[DFT (PBE)] gamma-Si3N4 in Fd-3m: theoretical band gap = 3.37 eV [experiment: band gap 5.05 eV]
[MACE-MPA-0 (machine-learned potential)] InAlPSb in Pmm2, keeping the InGaPSb lattice: bulk modulus = 56 GPa
[PET-OMAD-S (machine-learned potential)] Ag3Cu3SnSb in Pmm2, +1% biaxial strain in the (001) plane: volume = 16.5 Å³/atom
[DFT (PBE)] LiLaRu2O6 in P4/mmm, under 10 GPa (remark: doubtful): spin polarisation near the Fermi level = 8.67 %, largest spin moment on one atom = 0.287 μB
[r2SCAN meta-GGA] NbTiSi2 in Cmmm (remark: doubtful: it includes the strain energy of another functional's geometry): formation energy = -0.43 eV/atom
[r2SCAN meta-GGA] zirconium carbide (ZrC) in P63/mmc, under 10 GPa: change in volume = -3.991 %
[DFT (PBEsol)] TiNbSi4 in F222: volume = 14.1 Å³/atom
[DFT (PBEsol)] PtSn4 in Ccce, (001) biaxial strain, ε∥ = +1.5%, ε⊥ = 0 (remark: doubtful): energy relative to the unstrained cell = 4.471 meV/atom
[HSE06@PBE] MgIr2O4 in Fd-3m: theoretical smallest direct gap = 2.697 eV
[DFT (PBEsol)] GeSi5N8 in R-3m, +1.5% equibiaxial strain in (0001): lowest optical phonon at the zone centre (negative if imaginary) = 211.5 cm⁻¹, mean electronic relative permittivity = 5.658, long-wavelength refractive index (mean over directions) = 2.379, birefringence (extraordinary less ordinary index) = -0.002
[DFT (PBEsol)] SrRuO3 in I4/mcm: formation energy = -1.89 eV/atom
[DFT (PBEsol)] SnSi4C5 in Imm2: hole mass (harmonic mean over directions) = 0.586 m_e, shear modulus (Hill average) = 158.4 GPa, Young's modulus (Hill average) = 376.3 GPa, Poisson's ratio (Hill average) = 0.188, Vickers hardness (empirical estimate) = 23.93 GPa
[GLLB-SC] RbAu3Se2 in P-3m1, +3.6% equibiaxial strain in (0001): hole mass (harmonic mean over directions) = 0.624 m_e
[DFT (PBEsol)] InGaN2 in P-4m2, [110] axis strained uniaxially by +2%: volume = 13.4 Å³/atom
[WC] InSn in P63/mmc (remark: doubtful): mean Fermi velocity = 9.894 10⁵ m/s
[PBE+U] LiMn3O6 in Cm: formation energy = -1.98 eV/atom
[DFT-LDA] InAlN2 in P3m1, -0.75% equibiaxial strain in (0001): energy relative to the unstrained cell = 1.551 meV/atom, mean in-plane stress, positive in tension = -2.522 GPa
[SevenNet-0 (machine-learned potential)] GeSi3 in P3m1, +1% equibiaxial strain in (10-10): volume = 21.5 Å³/atom
[MACE-MPA-0 (machine-learned potential)] Zr4WC5 in R-3m: volume = 12.6 Å³/atom
[r2SCAN meta-GGA] MgBi in P-6m2, (0001) biaxial strain, ε∥ = +2%, ε⊥ = 0 (remark: doubtful: it relaxed to a cell whose proportions differ from the given one's by over 8%; without LO-TO splitting): highest zone-center phonon = 172 cm-1
[PET-MAD-S 1.6+D3(BJ) (machine-learned potential)] cubic BTO in Pm-3m: bulk modulus = 172 GPa [experiment: bulk modulus 200 GPa (cubic perovskite)]
[MACE-MPA-0 (machine-learned potential)] Sr2MoReO6 in Fm-3m: volume = 13.4 Å³/atom
[rSCAN] SnCSi6 in P-42m, [001] axis strained uniaxially by +0.75%: theoretical band gap = 0.00 eV
[HSE06@PBE] SiO2 in P6222: theoretical band gap = 7.45 eV [experiment: SiO2 (quartz, P3121): band gap 9.0 eV (approximate)]
[PBE+U] MnO in P42/mmc, on the lattice of CuO: magnetic moment = 2.05 μB/atom
[DFT (PBE)] ZnGeAs2 in Pna21: volume = 23.5 Å³/atom [experiment: ZnGeAs2 (I-42d): volume 22.40 Å³/atom (diffraction)]
[DFT (PBE)] TiPtSi in Pnma: volume = 15.0 Å³/atom
[DFT (PBEsol)] germanium selenide (GeSe), atomically thin sheet, biaxial in-plane strain ε = +0.75%: electron affinity = 3.48 eV
[DFT (PBEsol)] Sn2GeSi in P-4m2: shear modulus (Hill average) = 34.10 GPa, Young's modulus (Hill average) = 85.11 GPa, elastic constant C11 = 107.0 GPa, elastic constant C12 = 22.54 GPa, elastic constant C13 = 39.86 GPa, elastic constant C33 = 88.34 GPa
[CHGNet 0.3.0 (machine-learned potential)] Sb in P4/mmm: volume = 30.2 Å³/atom [experiment: Sb (R-3m): volume 30.21 Å³/atom (299 K, diffraction)]
[PET-OMAD-S (machine-learned potential)] MoCu in P4/mmm: volume = 13.4 Å³/atom
[PBE+D3] SnGeO4 in Cmmm, [010] axis strained by +2.4%, remaining dimensions unchanged: theoretical smallest direct gap = 0.261 eV